DFT results

Ba2BiSbZn (Cmc2_1) by PET-OMat-S (machine-learned potential) -> V/N 38.4 Å³/atom
AsK2Li4Sb (Pmm2), germanium atom occupying an antimony lattice site, 1-in-4 replacement by DFT-HSE06 (remark: doubtful) -> calculated width of the largest electronic gap close to EF 0.586 eV
ClI2InPb, two-dimensional structure by DFT-r2SCAN -> ionization potential 5.81 eV
Sc5Ir4Pd (P4/mmm), (110) surface, 8.9 Å film by DFT-PBEsol (remark: doubtful) -> D(E) averaged from about 0.2 eV below to about 0.2 eV above EF 0.606 states/eV per atom
NiTa2O6 (P42/mnm) by DFT-HSE06 -> calculated width of the largest electronic gap close to EF 4.363 eV, calculated HOMO-LUMO gap 4.363 eV, highest spin moment of any atom 1.735 μB [lab value: ordered moment 1.93 μB (tri-rutile, for Ni, 2 K, neutron powder diffraction)]
B4BaPt4(001) surface (I4/m), 7.0-Å-thick slab by DFT-PBEsol (remark: doubtful: this method may have relaxed the cell to another structure than the given one) -> vacuum work function 4.16 eV
chalcopyrite silver aluminum ditelluride, arsenic atom occupying a silver lattice site, 1-in-8 replacement by DFT-HSE06 -> substitution energy E_sub 2.24 eV
As2Ga6PSb3 (Cm), neutral gallium-site vacancy (next to 2 As and 2 Sb), 36-atom host supercell by r2SCAN50 -> net spin magnetic moment per cell 1 μB, highest spin moment of any atom 0.243 μB